Calculated properties

compound  symmetry  system  lab value  theory  remark  calculated band gap [eV]
orthorhombic HInO2(1 0 0) surface  No. 31  film thickness 8.1 Å  HInO2 (Pmn21): optical gap = 3.7 eV (at an unstated temperature, by diffuse reflectance, on a powder)  PBE0@PBE  -  4.10
InGa2P2As  -  (100)-cut slab, ca. 8 Å thick, in the ordered crystal's own setting  -  PBE+D3  -  1.27
tetragonal ordered Ba0.5Sr0.5Ag2O2  No. 119  -  -  r²SCAN  -  1.99
trigonal BaSr2Sn3O9  No. 164  -  -  HSE06@PBE  -  2.55
cubic copper(I) oxide  No. 224  -  band gap = 2.2 eV (cuprite)  HSE03  -  1.70
TlGaTe2  I4/mcm  (100) surface, 8.4 Å film  bulk TlGaTe2 (I4/mcm): band gap = 0.84 eV (thermal gap from electrical transport)  r²SCAN  -  1.12
trigonal ordered Mg0.5Zn0.5O(11-20) surface  No. 156  film thickness 4.9 Å  Mg0.5Zn0.5O (alloy): band gap = 4.5 eV (film)  r²SCAN  -  2.60
rhombohedral ordered SnS1.5Te0.25Se0.25  No. 160  -  -  B3LYP  -  1.20
monoclinic GaAl5Sb6  No. 6  -  -  PBE  -  0.98
hexagonal diamond tin(0001) surface  -  slab thickness 7.6 Å, H-passivated  bulk Sn (α, Fd-3m): band gap = 0.0 eV (0 K)  rSCAN  -  0.42
InAlO3  R3c  -  -  HSE06@PBE  -  4.04
Mg3ZnTe2Se2  Cmmm  -  -  HSEsol  -  0.40
rock-salt lithium bromide(0 0 1) surface  -  film thickness 8.3 Å  bulk LiBr (Fm-3m): band gap = 7.6 eV  WC  -  4.85
GaAlAs2  P3m1  (11-20) surface, 4.0 Å film  -  PBEsol  -  1.87
1T-hafnium diselenide  No. 164  two-dimensional crystal, 3-layer-thick film  bulk HfSe2 (P-3m1): band gap = 1.1 eV  PBE  -  0.37
ordered InTe0.5Se0.5  -  (110)-cut slab, t_film ≈ 9 Å, surface ∥ parent {100}_cubic, outermost In → La  -  HSE06  -  0.00
hexagonal Sb2Ge3O9  No. 176  -  -  r²SCAN+D3(BJ)  -  3.56
hexagonal CaGa2P2(11-20) surface  No. 194  film thickness 3.9 Å  -  PBE  -  0.68
orthorhombic MgZn2O3  No. 36  -  MgZn2O3 (alloy, P63mc): band gap = 3.99 eV (film, optical transmission)  HSE06@PBE  -  3.25
hexagonal ordered Al0.25In0.75N  No. 186  -  -  r²SCAN+D3(BJ)  -  0.96
cubic carbon(1 1 1) surface  No. 227  slab thickness 10.3 Å, H-passivated  C (diamond, Fd-3m): band gap = 5.47 eV (undoped)  HSE06@PBE  -  3.47
monoclinic InGaO3  C2/m  (100) surface, 12.7 Å film  bulk InGaO3 (β-Ga2O3 type, C2/m): band gap = 3.3 eV (approximate)  r²SCAN  -  2.47
BaPbSSe  R3m  -  -  HSE06@PBE  -  2.32
AgBP2S6  C2  sheet, 3 layers  -  rVV10  -  1.12
trigonal Be2BiI(11-20) surface  No. 156  film thickness 10.3 Å  -  HSE06+D3(BJ)  doubtful: the cells may differ in a second way, such as a distortion that only some of them made, so their differences needn't come from the stated change  1.74
monoclinic HfVSe4  No. 12  two-dimensional crystal, 1 ML  -  HSE06  -  0.00
B19 MoIr  No. 51  -  band gap = 0 eV (a metal, no gap)  LDA  -  0.00
monoclinic Cd6Te5Se  No. 8  -  -  HSE06@PBE  -  1.29
NiAs-type ZrTe  P63/mmc  (10-10) surface, 9.6 Å film  -  PBEsol  -  0.00
rhombohedral germanium carbide(11-20) surface  No. 166  film thickness 9.8 Å  -  r²SCAN  -  0.00
orthorhombic ordered W0.5Mo0.5O3  No. 31  two-dimensional crystal, 2-layer-thick film  -  HSE06@PBE  -  2.76
orthorhombic ordered W0.5Mo0.5S2  No. 59  -  W0.5Mo0.5S2 (alloy, P63/mmc): band gap = 1.4 eV (photoluminescence at ambient conditions)  HSE06@PBE  -  1.29